First-principles data

Crystal & Symmetry & Theory & Calculated lowest direct bandgap [eV] & expt. \\
\hline
CdZnSe$_2$ & #156 & PBE0@PBE & 2.331 & CdZnSe2 (alloy, F-43m): band gap 2.1 eV (experimental value quoted from Adachi's 2009 compilation) \\